First-principles data

We ran r2SCAN on MnPd4Cu3 (space group Im-3m) and found that its largest atomic moment is 4.12 μB, its magnetisation is 0.00 T, its size of the spin polarisation at Fermi level is 0.0 % and its lead of parallel spins over the best other order is -20 meV per magnetic atom.
When Cs2CoO3 (space group C2/m, #12) is calculated with r²SCAN+rVV10, the largest atomic moment is 2.74 μB, the magnetisation is 0.00 T and the lead of parallel spins over the best other order is -361.9 meV per magnetic atom.
When FeSbOF5 (space group Imma, #74) is calculated with r²SCAN+U, the largest atomic moment is 3.39 μB, the magnetisation is 0.00 T and the lead of parallel spins over the best other order is -21 meV per magnetic atom.
We ran r²SCAN+U on Sr4FeO5 (space group P2_1/m, #11) and found that its largest atomic moment is 3.30 μB, its magnetisation is 0.00 T and its lead of parallel spins over the best other order is -71 meV per magnetic atom.
When Na4MnOF4 (space group P4/nmm) is calculated with r²SCAN+U, the largest atomic moment is 4.22 μB, the magnetisation is 0.00 T and the lead of parallel spins over the best other order is -40 meV per magnetic atom.
We ran PBE on CoMnAsO6 (space group P4_2nm, #102) and found that its largest atomic moment is 2.26 μB, its magnetisation is 0.00 T and its lead of parallel spins over the best other order is -11 meV per magnetic atom.
We ran r2SCAN on TiMn2GaN (space group P4/mmm) and found that its largest atomic moment is 3.15 μB, its magnetisation is 0.00 T, its size of the spin polarisation at Fermi level is 0.0 % and its lead of parallel spins over the best other order is -38 meV per magnetic atom.
We ran PBE on triiron aluminide (space group P6_3/mmc, #194) and found that its largest atomic moment is 2.26 μB, its magnetisation is 1.58 T, its size of the spin polarisation at Fermi level is 52 % and its lead of parallel spins over the best other order is 57 meV per magnetic atom. Experiment gives Fe3Al (Fm-3m) an ordered moment of 2.14 μB (for Fe, Fe I site). Experiment gives Fe3Al (phase not stated) a saturation magnetisation of 1.4 T (13 wt% Al).
We ran r2SCAN on CaCr2Se4 (space group Imma, #74) and found that its largest atomic moment is 3.01 μB, its magnetisation is 0.44 T and its lead of parallel spins over the best other order is 25 meV per magnetic atom.
We ran r2SCAN on trirutile nickel tantalate and found that its largest atomic moment is 1.66 μB. As measured, it has an ordered moment of 1.6 μB (for Ni, 1.5 K, neutron powder diffraction).
We ran r²SCAN+U+rVV10 on brannerite-type copper(II) metavanadate (space group C2/m, #12) and found that its largest atomic moment is 0.66 μB, its magnetisation is 0.00 T and its lead of parallel spins over the best other order is -8 meV per magnetic atom. Experiment gives CuV2O6 (triclinic, P-1) an ordered moment of 0.7 μB (for Cu, 0 K, powder neutron diffraction with NMR extrapolation).
When MnCr5O16 (space group P21/c) is calculated with r2SCAN (remark: the magnetic order is undecided), the largest atomic moment is 2.40 μB, the magnetisation is 0.04 T and the lead of parallel spins over the best other order is -14 meV per magnetic atom.